- Ga2Al3N5 in C2/m, (010) surface, 8.2 Å film: HSE theoretical band gap 3.38 eV; vs measured: Al0.6Ga0.4N (alloy, wurtzite, P63mc): band gap = 4.72 eV (film, 295 K, optical transmission)
- monoclinic Na2PdO3 in No. 12, lithium dopant on a sodium site (site 2 of 3), 1/12 substitution: PET-OMat-S (machine-learned potential) substitution energy E_sub -0.86 eV
- hexagonal Hf3Ti2Pt3 in No. 193, neutral titanium monovacancy, 32-atom supercell, elemental reference states: GGA-PBEsol formation energy 2.22 eV
- orthorhombic TaSn2(010) in No. 70, t_film = 7.3 Å: r2SCAN+SOC DOS near EF (about ±0.2 eV) 0.546 states/eV per atom
- tetragonal Cu3AlS4 in No. 121: optB88-vdW DOS near EF (about ±0.4 eV) 0.623 states/eV per atom
- orthorhombic Ca2Cu2Ga(100) in No. 71, t_film = 6.3 Å: MACE-MPA-0 (machine-learned potential) surface formation energy 0.74 J m⁻²
- orthorhombic Mg2SiO4(001) in No. 70, t_film = 5.4 Å: rigid-ion Morse (force field) surface formation energy 1.35 J m⁻²
- triclinic CsLiCdO2(010) in No. 2, t_film = 11.2 Å: BLYP+D3(BJ) electron affinity χ 1.72 eV